At the r2SCAN level, VCr$_3$ (Fm$\bar{3}$m) shows a largest local moment of 2.29 μ_B, a saturation magnetic polarisation J$_s$ of 0.11 T, a Fermi-level spin polarization magnitude of 57 % and a magnetic energy difference ΔE = E$_{other}$ − E$_{FM}$ (lowest-energy other order) of -93 meV per magnetic atom.
At the r2SCAN+U+rVV10 level, Sr2VO3Br (Pmmn) shows a largest local moment of 1.40 μ_B, a saturation magnetic polarisation J$_s$ of 0.00 T and a magnetic energy difference ΔE = E$_{other}$ − E$_{FM}$ (lowest-energy other order) of -44 meV per magnetic atom.
According to r2SCAN+rVV10, iron(III) bromide (R$\bar{3}$) has a largest local moment of 3.91 μ_B, a saturation magnetic polarisation J$_s$ of 0.00 T and a magnetic energy difference ΔE = E$_{other}$ − E$_{FM}$ (lowest-energy other order) of -15 meV per magnetic atom. Experimentally, it has an ordered moment of 4.9 μB (single crystal, for Fe, 4.8 K, single-crystal neutron diffraction).
At the r2SCAN+U level, Fe2O3 (I212121) shows a largest local moment of 3.96 μ_B, a saturation magnetic polarisation J$_s$ of 0.53 T and a magnetic energy difference ΔE = E$_{other}$ − E$_{FM}$ (lowest-energy other order) of -275 meV per magnetic atom. In experiments on Fe2O3 (α, R-3c), the ordered moment is 4.9 μB (for Fe, 4.2 K). In experiments on Fe2O3 (γ, maghemite, spinel, Fd-3m), the saturation magnetisation is 0.503 T (298 K, approximate, bulk value).